First-principles data

InGa<sub>3</sub>Te<sub>2</sub>Se<sub>2</sub> in #156 by PBE+D3(BJ) => computed widest gap in the density of states around E<sub>F</sub> 0.271 eV, computed E<sub>LUMO</sub> − E<sub>HOMO</sub> 0.271 eV
Be<sub>2</sub>Al<sub>3</sub>GaO<sub>8</sub> in #6 by r²SCAN+D3(BJ)-ATM => computed widest gap in the density of states around E<sub>F</sub> 4.399 eV, computed E<sub>LUMO</sub> − E<sub>HOMO</sub> 4.399 eV
C54 TiGe<sub>2</sub> (100) surface in #70, 5.0 Å thick film by PBEsol => DOS within ~0.2 eV of E<sub>F</sub> 0.702 states/eV per atom
MoSe2, Fe substituting for Mo in a sheet, 14.3% Fe by PBE => total spin moment per cell 2 Bohr magnetons, largest local spin magnetic moment μ<sub>spin</sub> 1.523 Bohr magnetons
Pb3CdSn2Se6 in Cmmm by LDA => DOS within ~0.4 eV of E<sub>F</sub> 0.085 states/eV per atom
thortveitite (Sc2Si2O7) in C2/m by MACE-MPA-0+D3(BJ) (machine-learned potential) => average volume per atom 11.7 Å3/atom; vs measured: volume = 11.47 Å³/atom (diffraction)
rhombohedral ZnIn<sub>2</sub>S<sub>4</sub> in #160 by PET-MAD-S 1.6+D3(BJ) (machine-learned potential) => average volume per atom 22.7 Å3/atom; vs measured: volume = 22.65 Å³/atom (diffraction)
MoSeTe in #160, atomically thin sheet, thickness 1 layer by PBE+D3(BJ) (remark: doubtful) => CBM depth below vacuum 4.10 eV
MgZnGe<sub>2</sub>O<sub>6</sub> in #146 by r2SCAN => CBM effective mass 0.30 m0
CsRbPtI6 in F-43m by PBEsol => E<sub>f</sub> -1.02 eV/atom
PbMgSSe (11-20) surface in #160, 8.0 Å thick film by rSCAN => CBM depth below vacuum 3.18 eV
La<sub>2</sub>FeO<sub>2</sub>S<sub>2</sub> (010) surface in #12, 7.8 Å thick film by PBEsol => largest local spin magnetic moment μ<sub>spin</sub> 3.349 Bohr magnetons
PtNiGeSi, thin film exposing the (010) face, ~12 Å thick by PBE => DOS at the Fermi level 0.529 states/eV per atom
Hf<sub>2</sub>CN in #2, Cl substitutional on C, 1 of 8 replaced by MACE-MPA-0 (machine-learned potential) => energy of substitution 2.39 eV
Al<sub>5</sub>GaSe<sub>3</sub>S<sub>3</sub>, atomically thin sheet by RPBE (remark: doubtful) => CBM effective mass 0.54 m0
Mg<sub>6</sub>Te<sub>5</sub>Se in #157 by PBE => average volume per atom 33.1 Å3/atom
R-MnO<sub>2</sub> (100) surface, 9.0 Å thick film by r2SCAN (remark: not the ground state) => net magnetic moment μ 1.00 Bohr magnetons per atom
tetrataenite (NiFe) by PBEsol => a-axis lattice constant 2.474 Å, cell parameter along the c axis 3.526 Å; vs measured: a = 2.533, c = 3.582 Å (tetrataenite, X-ray diffraction)
ordered Ba<sub>0.25</sub>Sr<sub>0.75</sub>Te in #221 by PBEsol => average volume per atom 37.7 Å3/atom
Sn2STe in R-3m, (11-20) surface, 4.3 Å film by HSE06 => CBM depth below vacuum 3.50 eV
Pd3PtTe4 in P-3m1, (10-10) surface, 7.2 Å film by PBE (remark: doubtful: it includes the strain energy of another functional's geometry) => surface formation energy 0.35 J/m²
NbC in P63/mmc by r2SCAN => E<sub>f</sub> -0.59 eV/atom; vs measured: NbC (Fm-3m): formation enthalpy = -140.7 kJ/mol (298 K)
Mg2CdZnTe4 in P3m1, V substituting for Zn, 1 in 4 by PBEsol (remark: doubtful) => total spin moment per cell 3.001 Bohr magnetons, largest local spin magnetic moment μ<sub>spin</sub> 2.499 Bohr magnetons
YScAlN<sub>3</sub> in #15 by PET-OMat-S (machine-learned potential) => E<sub>f</sub> -1.47 eV/atom